Compound, Space group, System, Functional, Remark, Result, lab value
RbCoO2, I-42d, transition: Néel, r²SCAN linear response, -, Curie-Weiss temperature by linear response -1110 K; magnon bandwidth by linear response 185 meV; magnon speed by linear response 59.6 km/s, -
KTl2CrO4 (potassium thallium chromium oxide), No. 44, -, r²SCAN+U, -, density 5.89 g/cm³; energy above competing phases 79 meV/atom; states at Fermi level 0.05 per eV per atom, -
intermetallic KRhSn3, No. 221, -, r²SCAN, -, magnetic moment 0.00 μB per atom, -
intermetallic Li2ScTl, No. 129, -, r²SCAN, -, density 5.41 g/cm³; energy above competing phases 19 meV/atom; cohesive energy 2.58 eV/atom; states at Fermi level 0.36 per eV per atom, -
intermetallic GdMgPd, No. 189, -, r²SCAN, -, magnetic moment 2.54 μB per atom, -
chromium sulfide chloride, No. 162, -, r²SCAN+rVV10, -, density 3.53 g/cm³; cohesive energy 3.94 eV/atom, -
Sr5Cu2F12 (strontium copper fluoride), No. 21, -, r²SCAN+rVV10, -, magnetic moment 0.00 μB per atom, -
KNdS2O8, No. 2, -, r²SCAN+rVV10, 4f moments left out, magnetic moment 0.00 μB per atom, -
Na5VO4F2, P21, -, r²SCAN, -, volume 14.4 Å³ per atom, -
Sc2O2S, P63/mmc, -, r²SCAN, -, volume 13.6 Å³ per atom, volume 13.43 Å³/atom (diffraction)
AgInAl4Se8 (silver indium aluminum selenide), No. 5, -, HSEsol, -, calculated least direct gap 1.75 eV; density 4.58 g/cm³; energy above competing phases 12 meV/atom, -
NbSb (niobium antimonide), No. 194, -, GGA-PBE, -, shear modulus 64 GPa; Young's modulus 164 GPa, -
barium manganese arsenide, No. 139, -, r²SCAN, -, density 5.64 g/cm³; cohesive energy 3.84 eV/atom, -
intermetallic Y5Ni2Bi, No. 140, -, r²SCAN, -, magnetic moment 0.00 μB per atom, -
Zr5Al3O, P63/mcm, -, r²SCAN, -, volume 18.3 Å³ per atom, -
BaHfN2 (barium hafnium nitride), No. 129, -, QSGW, -, least direct gap by QSGW 3.19 eV, "smallest direct gap 2.18 eV (298 K, diffuse reflectance)"
ZrNa3Cl6F, No. 186, -, r²SCAN, -, formation energy -2.25 eV per atom, -
intermetallic Fe13Pt3, No. 221, -, r²SCAN, -, largest atomic moment 3.08 μB; magnetisation 2.24 T; size of the spin polarisation at Fermi level 42 %; lead of parallel spins over the best other order 102 meV per magnetic atom, -
Zr3Co3Zn3H2 (zirconium cobalt zinc hydride), No. 189, -, r²SCAN, -, formation energy -0.30 eV per atom, -
B2CN2, No. 156, -, r²SCAN+rVV10, -, volume 8.8 Å³ per atom, -
barium magnesium fluoride, No. 36, -, HSE06, -, calculated band gap 9.44 eV, optical gap 9.5 eV (absorption onset from transmission and excitation spectra)
AgMnCl3 (silver manganese chloride), No. 161, -, r²SCAN+rVV10, -, largest altermagnetic splitting 0.11 eV; lead of the best altermagnetic order over the best other 15.2 meV per magnetic atom, -
Bi2TlO4Br, No. 38, -, r²SCANh, -, volume 18.3 Å³ per atom, -
potassium bromate, No. 160, -, diffusion Monte Carlo on cohesion (with LDA's fixed nodes), -, cohesive energy by diffusion Monte Carlo 2.69 eV per atom, -
Cs2Li2NiO4 (cesium lithium nickel oxide), No. 2, -, r²SCAN+rVV10, -, calculated band gap 0.32 eV, -
CsPbBiBr6 (cesium lead bismuth bromide), No. 11, -, r²SCAN+rVV10, -, density 5.31 g/cm³; energy above competing phases 48 meV/atom; cohesive energy 2.87 eV/atom, -
orthorhombic perovskite barium hafnium sulfide, -, -, r²SCAN+rVV10, -, magnetic moment 0.00 μB per atom, -
intermetallic ZrIrSn, No. 190, -, r²SCAN, -, density 11.59 g/cm³; energy above competing phases -159 meV/atom; cohesive energy 6.19 eV/atom; states at Fermi level 0.42 per eV per atom, -
InHfTaO6 (indium hafnium tantalum oxide), No. 4, -, GGA-PBE, -, density 8.33 g/cm³; cohesive energy 6.62 eV/atom, -
LaB3O6, C2, -, HSE06, -, calculated least direct gap 6.64 eV, -
NaLiBeF4 (sodium lithium beryllium fluoride), No. 164, -, G0W0 from r²SCAN, -, least direct gap by G0W0 from r2SCAN 12.64 eV; excess of the least direct gap over the band gap by G0W0 from r2SCAN 0.06 eV, -
CsPd2AuS4 (cesium palladium gold sulfide), No. 65, -, r²SCAN+rVV10, -, magnetic moment 0.00 μB per atom, -